Q: What does PBE give for zinc-blende GaP (space group F-43m)?
A: The bulk modulus is 76 GPa.
Experiment gives it a bulk modulus of 89 GPa (cubic).

Task: estimate the GFN1-xTB (tight binding) result for hexagonal BP (space group P63/mmc, #194).
Answer: bulk modulus 77 GPa
In the lab, BP (F-43m) shows a bulk modulus of 173 GPa.

Task: estimate the PET-OMAD-S (machine-learned potential) result for orthorhombic ordered MgS0.25Se0.25Te0.5 (space group Aem2, #39).
Answer: bulk modulus 42 GPa

Q: What does Stillinger-Weber (force field) give for rhombohedral Cd5SSe6Zn2 (space group R3m, #160)?
A: The bulk modulus is 58 GPa.

Task: estimate the PBEsol result for δ-MoN (space group P63mc, #186).
Answer: bulk modulus 367 GPa
In the lab, MoN (P63mc) shows a bulk modulus of 345 GPa (powder, synchrotron X-ray diffraction in a diamond anvil cell).

Task: estimate the MEAM (force field) result for MnFe2 (space group Fmmm).
Answer: bulk modulus 162 GPa

Q: What does PBEsol give for hexagonal CuSn (space group P63/mmc, #194) (on the lattice of AuSn)?
A: The bulk modulus is 25 GPa.

Task: estimate the rVV10 result for Sc2Ge2Te5 (space group P-3m1).
Answer: bulk modulus 36 GPa